At the SevenNet-0 (machine-learned potential) level, Ga2ZnMgSc4 (P4/mmm) shows a formation energy of -0.46 eV per atom. According to MS0, Ag2CoSc3 (P4/mmm) (+1.5% biaxial strain parallel to (001)) has a net magnetic moment of 0.11 μB per atom. At the PBEsol level, Ni5HfSc4 (P4/mmm) shows a density of states within about 0.2 eV of the Fermi level of 0.747 states/eV per atom. At the mBEEF level, Ir3Ti5 (Im-3m) shows a density of states within about 0.2 eV of the Fermi level of 0.954 states/eV per atom. According to PBEsol, Hf4CN (I-4m2) has a formation energy of -1.04 eV per atom. According to HSE12s, Ga6InN4As3 (R3m) has a density of states within about 0.4 eV of the Fermi level of 0.070 states/eV per atom. At the LDA (VWN) level, MnPd2Au (Fm-3m) shows a density of states within about 0.2 eV of the Fermi level of 0.267 states/eV per atom, a mean Fermi velocity of 6.681 10⁵ m/s, a spin polarisation near the Fermi level of 7.39 % and a largest spin moment on one atom of 3.918 μB. At the PBEsol level, OsRbCsCl4Br2 (I-4m2) shows a density of 4.484 g/cm³, a mean distance to the nearest neighbour of 2.641 Å, a lattice constant a of 7.259 Å, a lattice constant c of 9.982 Å and a mean distance from the Os site to its 6 nearest neighbours of 2.378 Å. According to r2SCAN, Ga2PdCo2IrMn2 (P-4m2) (under an applied pressure of 8 GPa) has a net magnetic moment of 1.17 μB per atom. At the MACE-MPA-0 (machine-learned potential) level, NiLuSi (I41md) shows a lowest optical phonon at the zone centre (negative if imaginary) of 72.34 cm⁻¹. According to r2SCAN, Pd2Co7La3 (R-3m) (at the lattice parameters of La3Ir7Pd2) has a density of states within about 0.4 eV of the Fermi level of 0.977 states/eV per atom, a spin polarisation near the Fermi level of -52.80 % and a largest spin moment on one atom of 1.804 μB. At the MACE-MPA-0+D3(BJ) (machine-learned potential) level, CaAl2SnO6 (P-3m1) shows a volume of 11.5 Å³ per atom. As measured, Au2USi2 (I4/mmm) has an ordered moment of 0.9 μB (tetragonal ThCr2Si2 type, single crystal, for U, 2 K, single-crystal neutron diffraction with bulk magnetization). According to HSE06, Au2USi2 (I4/mmm) has a density of states within about 0.4 eV of the Fermi level of 0.235 states/eV per atom and a largest spin moment on one atom of 2.716 μB. According to PBEsol, SnScBaF (P4/nmm) has a formation energy of -1.78 eV per atom. At the r2SCAN level, Zr2FeZn3 (P63/mmc) (remark: doubtful) shows a largest spin moment on one atom of 2.710 μB. According to HSE06, NbTaSi3C5 (P3m1) (+2% [1-100] uniaxial strain) has a density of states within about 0.2 eV of the Fermi level of 0.213 states/eV per atom. According to HSE06, Ru2CoPt4Cu (P4/mmm) (-1.5% biaxial strain in the (001) plane) has a net magnetic moment of 0.95 μB per atom. At the PBEsol level, Mg2BaSi2O7 (C2/c) (ε = +2% along [100], all other strain components zero) shows a static dielectric constant of 10.7. At the TASK level, Zr2GeSiO8 (I-4) shows a theoretical band gap of 5.36 eV. At the PET-MAD-S 1.6 (machine-learned potential) level, galena (lead sulfide) (Fm-3m) (+1% biaxial strain parallel to (110)) shows a lowest optical phonon at the zone centre (negative if imaginary) of 55.41 cm⁻¹. According to rVV10, NbTaSe (P4mm) has a volume of 19.8 Å³ per atom. According to PBEsol+D3(BJ), AgMgRbTe2 (I-4m2) has a bulk modulus of 30 GPa. According to LDA, krypton (Im-3m) has a volume of 38.6 Å³ per atom. According to r2SCAN, ZnPbMgSe3 (P63mc) (under an applied pressure of 6 GPa) has a volume of 25.6 Å³ per atom.